Q: What does revPBE give for GeInScSe4 (space group I-4m2) (+1% isotropic strain within the (001) plane)?
A: The density of states within about 0.2 eV of the Fermi level is 0.282 states/eV per atom, the energy relative to the unstrained cell is 1.743 meV/atom and the mean in-plane stress, positive in tension is 1.014 GPa.

Task: estimate the PBE result for Ag3CuIn2Sn2 (space group Pm) (+2.4% isotropic strain within the (100) plane).
Answer: density of states within about 0.2 eV of the Fermi level 0.391 states/eV per atom and mean in-plane stress, positive in tension 1.257 GPa

Q: What does LDA give for Cd2CuGeO4 (space group Cm)?
A: The density of states within about 0.2 eV of the Fermi level is 0.314 states/eV per atom.

Q: What does RPBE give for hcp Co (space group P63/mmc) (initially HCP)?
A: The density of states within about 0.2 eV of the Fermi level is 0.861 states/eV per atom, the spin polarisation near the Fermi level is -65.84 % and the largest spin moment on one atom is 1.631 μB.
Measurements on it find an ordered moment of 1.71 μB (powder, for Co).

Task: estimate the r2SCAN+SOC result for NbSi2Y (space group Pmc21).
Answer: density of states within about 0.2 eV of the Fermi level 0.253 states/eV per atom

Task: estimate the PBEsol result for GeHf2O3 (space group P-6m2).
Answer: density of states within about 0.2 eV of the Fermi level 0.590 states/eV per atom

Q: What does SCAN give for CaPb3 (space group Pm-3m) (fixed LaPb3 cell) (remark: doubtful)?
A: The density of states within about 0.2 eV of the Fermi level is 0.364 states/eV per atom and the mean Fermi velocity is 5.478 10⁵ m/s.

Q: What does PBE+D3 give for C8Rb (space group P6/mmm) (+2% isotropic strain within the (0001) plane)?
A: The density of states within about 0.2 eV of the Fermi level is 0.240 states/eV per atom and the mean in-plane stress, positive in tension is 11.78 GPa.

Task: estimate the PBEsol result for Fe4Pd (space group Fmmm).
Answer: density of states within about 0.2 eV of the Fermi level 0.954 states/eV per atom, spin polarisation near the Fermi level 0.56 % and largest spin moment on one atom 2.600 μB

Q: What does PBEsol give for Ga2Y (space group P6/mmm)?
A: The density of states within about 0.2 eV of the Fermi level is 0.415 states/eV per atom and the mean Fermi velocity is 6.362 10⁵ m/s.

Q: What does rev-vdW-DF2 give for GaGe2InTe5 (space group P3m1) (-1% isotropic strain within the (0001) plane) (remark: doubtful: the k-mesh, or the interpolation on it, may be too coarse)?
A: The density of states within about 0.2 eV of the Fermi level is 0.378 states/eV per atom.

Q: What does PBEsol give for Pt3NiGeSi3 (space group Pm) (at 16 GPa)?
A: The density of states within about 0.2 eV of the Fermi level is 0.253 states/eV per atom.